We ran DFT-LDA on a H atom occupying an O lattice site (HO) (site 2 of 2) in monoclinic Ag3Cd2BiO6 (C2/m) (substitution level 1/18) (remark: doubtful: the average over energy may be far from the value at the Fermi level itself, and can even change the other way) and found that its density of states within about 0.4 eV of the Fermi level is 0.153 states/eV per atom. We ran HSE12 on rhombohedral NiGaSi2O6 (R3) and found that its largest spin moment on one atom is 1.688 μB. When rhombohedral Zr2AlN (R-3m) is calculated with optB88-vdW, the density of states within about 0.4 eV of the Fermi level is 0.391 states/eV per atom. When Sr2Ta2O7 (C2/m) is calculated with HSE06 hybrid DFT, the calculated band gap is 6.16 eV. Experiment gives Sr2Ta2O7 (Cmcm) a band gap of 4.6 eV. We ran r2SCAN meta-GGA on orthorhombic Re6Fe6Al3Ga (Fmm2) and found that its density is 12.35 g/cm³, its mean distance to the nearest neighbour is 2.584 Å, its lattice constant a is 6.248 Å, its lattice constant b is 8.266 Å, its lattice constant c is 16.70 Å and its mean distance from Ga to its 14 nearest neighbours is 2.773 Å. We ran r2SCAN meta-GGA on monoclinic InAl3O6 (Cm) and found that its formation energy is -2.83 eV per atom. When tetragonal NiAl2Ru2 (P4/m) is calculated with MS-PBEl, the density of states within about 0.4 eV of the Fermi level is 0.547 states/eV per atom. When a neutral Al-on-Ga antisite defect (AlGa) in trigonal GaAl7P8 (P3m1) (64-atom supercell, referenced to the pure elements) is calculated with r2SCAN meta-GGA, the formation energy is -0.46 eV. When an Y atom occupying an In lattice site (YIn) (site 1 of 2) in rhombohedral InSe (substitution level 1/14) is calculated with HSE06+D3(BJ), the calculated widest gap near the Fermi level is 0.457 eV and the calculated gap between filled and empty levels is 0.457 eV. In experiments on undoped InSe (γ, R3m), the band gap is 1.25 eV (single crystal, 298 K, PL peak energy, exfoliated multilayer flake about 20 nm thick, photoluminescence). We ran DFT (PBEsol) on orthorhombic HgZn2S2Te (Imm2) (remark: without LO-TO splitting) and found that its highest zone-center phonon frequency is 307 cm⁻¹. We ran rev-vdW-DF2 on a Ti atom occupying a Nb lattice site (TiNb) (next to 2 As and 4 P) in triclinic TaNbAsP (P1) (substitution level 1/12) (remark: doubtful: it includes the strain energy of another functional's geometry) and found that its substitution energy is -0.27 eV. We ran BEEF-vdW on a F atom occupying an O lattice site (FO) in cubic Sr2TiOsO6 (Fm-3m) (substitution level 1/18) and found that its density of states within about 0.4 eV of the Fermi level is 0.450 states/eV per atom. When tetragonal Ag3Ga2AlS6 (I-4) is calculated with PET-OMat-S+D3(BJ) (machine-learned potential), the formation energy is -0.66 eV per atom. When the (100) surface of AgCuAl2Se4 (I-42m) (5.6 Å film) is calculated with DFT (PBEsol), the calculated smallest direct gap is 0.811 eV. We ran r2SCAN meta-GGA on a neutral Cu vacancy (site 4 of 5) in NiCu7 (P2/m) (32-atom cell, Ni-rich) and found that its formation energy is 1.24 eV. When tetragonal NbGeAs (P4/nmm) is calculated with DFT (PBEsol), the density of states within about 0.4 eV of the Fermi level is 0.279 states/eV per atom. When a neutral O monovacancy (VO) (site 3 of 4) in monoclinic UPb2TeO8 (P21/c) (24-atom supercell, referenced to the pure elements) is calculated with DFT (PBEsol), the formation energy is 4.09 eV. We ran r2SCAN meta-GGA on Mn3Ge (Fm-3m) (remark: doubtful: the cells may be in different spin or electronic states, so their differences needn't come from the stated change) and found that its volume is 12.9 Å³ per atom. We ran HSE06 hybrid DFT on orthorhombic BaO3 (Aea2) and found that its calculated widest gap near the Fermi level is 4.300 eV and its calculated gap between filled and empty levels is 4.300 eV. We ran DFT (PBEsol) on monoclinic Ti2TaMoAl8 (Pm) and found that its calculated band gap is 0.00 eV. We ran HSE06 hybrid DFT on the (110) surface of TaRuCoZn (F-43m) (12.7 Å film) and found that its work function is 4.50 eV. We ran DFT (PBEsol) on orthorhombic BaY3Ru (Pmma) and found that its bulk modulus is 30 GPa. When Ta substituting for Ti (3-fold site) in Ti8C5 (R-3m) (1 in 16) is calculated with DFT-LDA, the density of states within about 0.4 eV of the Fermi level is 0.476 states/eV per atom. We ran OFR2 on a neutral Pd monovacancy (VPd) (site 3 of 5) in tetragonal CrPd14Te (P4/mmm) (32-atom supercell) and found that its density of states within about 0.4 eV of the Fermi level is 1.354 states/eV per atom, its spin polarisation near the Fermi level is -1.31 % and its largest spin moment on one atom is 0.722 μB. We ran DFT (PBEsol) on a Pt atom occupying a Rh lattice site (PtRh) in hexagonal Hf3Rh2In3 (P-62m) (substitution level 1/6) and found that its substitution energy is -0.39 eV. When MnFe2Ni3 (P4/mmm) is calculated with HSE06 hybrid DFT, the density of states within about 0.2 eV of the Fermi level is 0.381 states/eV per atom, the spin polarisation near the Fermi level is -48.69 % and the largest spin moment on one atom is 3.756 μB. When Li4Zn2SiGeS8 (C2) is calculated with SevenNet-l3i5 (machine-learned potential), the transverse speed of sound in a polycrystal is 2.702 km/s and the elastic Debye temperature is 330.1 K. When the (100) surface of Ga3Al2P3Sb2 (Imm2) (4.0 Å film) is calculated with r2SCAN meta-GGA, the surface energy is 0.59 J/m². We ran r2SCAN meta-GGA on a neutral O interstitial defect (O_i) in orthorhombic ScMnRh6 (Pmmm) (32-atom supercell) and found that its largest shift of a host atom is 0.130 Å. When orthorhombic SrPtCuAl5 (Imm2) is calculated with DFT (PBEsol) (remark: without LO-TO splitting), the highest zone-center phonon frequency is 424 cm⁻¹. We ran HSE06 hybrid DFT on a (11-20)-oriented hexagonal HfCu2 surface (P6/mmm) (6.3 Å slab) and found that its work function is 4.12 eV. We ran HSE06 hybrid DFT on a Pt atom occupying an Ir lattice site (PtIr) in tetragonal IrCoGe4 (P4/mmm) (substitution level 1/4) and found that its density of states within about 0.4 eV of the Fermi level is 0.253 states/eV per atom.